DFT results

r2SCAN+rVV10 gives scheelite-type WCaO$_4$ an atomic volume of 12.8 Å³/atom. In experiments on it, the volume is 13.04 Å³/atom (298 K, diffraction).
AM05 predicts that tetragonal MgH$_2$ has an atomic volume of 10.2 Å³/atom. Experimentally, it has a volume of 10.27 Å³/atom (diffraction).
r2SCANh gives Al$_2$BeO$_4$ in No. 62 an atomic volume of 8.1 Å³/atom. As measured, Al2BeO4 (Pnma) has a volume of 8.14 Å³/atom (diffraction).
r2SCAN meta-GGA gives Li$_6$Rb$_5$B$_{11}$O$_{22}$ in No. 5 an atomic volume of 12.4 Å³/atom. In experiments on it, the volume is 12.34 Å³/atom (153 K, diffraction).
revPBE gives Ru$_2$Gd in No. 194 an atomic volume of 18.4 Å³/atom.
AM05 gives fcc Sr an atomic volume of 53.4 Å³/atom. Measurements on it find a volume of 56.32 Å³/atom (diffraction).
PBE+D3 gives NaMgF3 in Pnma an atomic volume of 11.4 Å³/atom. In experiments on it, the volume is 11.28 Å³/atom (diffraction).
DFT (PBE) predicts that V$_3$LiO$_8$ in No. 11 has an atomic volume of 11.8 Å³/atom. As measured, V3LiO8 (P21/m) has a volume of 11.48 Å³/atom (diffraction).
BLYP gives InBa$_2$SbSe$_5$ in No. 36 an atomic volume of 33.4 Å³/atom. As measured, it has a volume of 29.56 Å³/atom (153 K, diffraction).
revTPSS gives hexagonal P4O10 in R3c an atomic volume of 19.5 Å³/atom. In the lab, P4O10 (R3c) shows a volume of 14.59 Å³/atom (diffraction).
MACE-MPA-0 (a learned potential that was trained on PBE), at its own relaxed structure and not DFT's gives Heusler Ni2VSn in Fm-3m (remark: in space group I4/mmm) an atomic volume of 13.8 Å³/atom. In experiments on it, the volume is 13.74 Å³/atom (diffraction).
BEEF-vdW predicts that Pb$_3$Y$_5$ in No. 193 has an atomic volume of 29.9 Å³/atom.